Computed values

| Crystal | Symmetry | Case | Functional | Remark | Result | observed |
|---|---|---|---|---|---|---|
| InAlP₂ | P4̄m2 | ε_biax = -0.5% in the (001) plane | GW (G0W0@PBE) | - | calculated smallest direct gap 2.439 eV | Al0.5In0.5P (alloy, F-43m): smallest direct gap = 2.61 eV (film, 6e+17 carriers per cm³, p-type cladding layer in laser structure, photoreflectance) |
| Ca₂Zn₃O₅ | Immm | at 16 GPa | DFT-PBEsol | - | calculated band gap 0.74 eV | - |
| SrCrOF₄ | Fdd2 | - | PBE+U | - | lattice constant a 8.096 Å; lattice constant b 26.33 Å; lattice constant c 7.272 Å | - |
| CdZnTiSe₄ | I4̄ | - | PET-OMAD-S (machine-learned potential) | without LO-TO splitting | highest zone-center phonon frequency 328 cm-1 | - |
| Cs2AuMnCl6 | P-3m1 | at 6 GPa | PET-OMat-S (machine-learned potential) | - | volume 23.9 Å³/atom | - |
| CoMn | R3̄m | [112̄0]–[0001] shear strain: +2.4% | LDA (VWN) | - | density of states within about 0.2 eV of the Fermi level 1.668 states/eV per atom; mean Fermi velocity 3.222 10⁵ m/s | - |
| GeSi₇ | R3m | - | DFT-PBE | - | calculated band gap 0.52 eV | - |
| Pt₂CoGe₂ | Amm2 | at 2.5 GPa | optB86b-vdW | - | calculated band gap 0.00 eV | - |
| C54-TiSi₂ | - | - | DFT-PBEsol | - | longest distance from Si to its first shell of neighbours 2.766 Å | - |
| ScGaB₂N₄ | P4̄2m | under uniaxial strain of +1.6% in the [110] direction, other dimensions fixed | GW (G0W0@PBE) | - | calculated band gap 3.41 eV | - |
| TaRuCN | Pmm2 | at 4 GPa | revPBE | - | density of states within about 0.2 eV of the Fermi level 0.366 states/eV per atom; mean Fermi velocity 2.642 10⁵ m/s | - |
| zinc-blende InP | - | [110]–[001] shear strain: +2.4% | GW (G0W0@PBE) | - | calculated band gap 1.12 eV | unstrained InP (cubic (-43m), F-43m): band gap = 1.35 eV |
| NaSbF₆ | Fm3̄m | under uniaxial strain of +1.6% in the [110] direction, other dimensions fixed | DFT-PBEsol | - | mean electronic relative permittivity 1.741; long-wavelength refractive index (mean over directions) 1.320 | - |
| Li₁₃Sn₅ | P3̄m1 | - | DFT (LDA) | - | volume 16.9 Å³/atom | volume = 18.20 Å³/atom (diffraction) |
| W₃MoS₈ | Pm | - | vdW-DF-cx | - | volume 17.8 Å³/atom | - |
| monoclinic NaOH | - | +1.5% [010] uniaxial strain | PET-OMAD-S (machine-learned potential) | - | lowest optical phonon at the zone centre (negative if imaginary) -165.9 cm⁻¹ | - |
| CuPt-ordered InGaAs₂ | - | ε_biax = -0.5% in the (0001) plane | DFT-PBE | - | lattice constant a 4.202 Å; lattice constant c 20.79 Å; density 5.238 g/cm³; mean distance to the nearest neighbour 2.535 Å; shortest distance from In to its first shell of neighbours 2.621 Å; longest distance from In to its first shell of neighbours 2.675 Å | - |
| W2Mo2S3Se5 | P3m1 | - | GFN1-xTB (tight binding) | - | volume 18.4 Å³/atom | - |
| Ni2Ti2N3F3 | R3 | - | SCAN | doubtful: it includes the strain energy of another functional's geometry | formation energy -1.73 eV/atom | - |
| 3C-SiC | F-43m | +3% biaxial strain in the (110) plane | GW (G0W0@PBE) | - | calculated smallest direct gap 5.077 eV | unstrained SiC (3C, F-43m): smallest direct gap = 6.0 eV (298 K) |
| Nb₂Ru₃Ag | R3̄m | - | DFT-PBE | - | density of states within about 0.2 eV of the Fermi level 1.635 states/eV per atom | - |
| fluorite-type CoSi2 | Fm-3m | -4.5% biaxial strain in the (001) plane, other dimensions held | DFT-PBEsol | - | lowest optical phonon at the zone centre (negative if imaginary) 374.3 cm⁻¹ | - |
| CdMnSe₂ | R3̄m | -0.75% [0001] uniaxial strain | MACE-MPA-0 (machine-learned potential) | - | volume 22.1 Å³/atom | - |
| wurtzite CdS | P63mc | +2% biaxial strain in the (0001) plane | Stillinger-Weber (force field) | - | volume 25.6 Å³/atom | unstrained CdS (P63mc): volume = 25.12 Å³/atom (diffraction) |
| Sr₂MnCoO₆ | P4/mmm | - | DFT-PBE | - | calculated band gap 0.00 eV | - |
| In2ClI | Amm2 | -1.5% uniaxial strain along [010] | rev-vdW-DF2 | - | hole mass (harmonic mean over directions) 0.329 m_e; energy relative to the unstrained cell 0.321 meV/atom; uniaxial stress, positive in tension -0.185 GPa | - |
| Sn₂Ge₂SeTe₃ | Cm | - | PET-MAD-S 1.6 (machine-learned potential) | without LO-TO splitting | highest zone-center phonon frequency 161 cm-1 | - |
| WSSe | - | two-dimensional crystal, uniaxial ΔL/L0 = +2% along the in-plane direction orthogonal to a shortest lattice vector | DFT-PBEsol | - | hole mass (harmonic mean over directions) 0.419 m_e; energy relative to the unstrained cell 4.635 meV/atom; uniaxial stress, positive in tension 2.520 N/m | - |
| Ba5Si3 | I4/mcm | - | MS2 | - | density of states within about 0.4 eV of the Fermi level 0.539 states/eV per atom | - |
| CSi₃O₈ | C2/m | - | DFT-PBEsol | without LO-TO splitting | highest zone-center phonon frequency 975 cm-1 | - |
| SrMn₂Si₂ | P4mm | - | PET-OMat-S (machine-learned potential) | - | formation energy -0.07 eV/atom | - |
| willemite-II Si₃N₄ | - | - | SevenNet-l3i5 (machine-learned potential) | - | volume 9.7 Å³/atom | Si3N4 (P63/m): volume = 10.42 Å³/atom (diffraction) |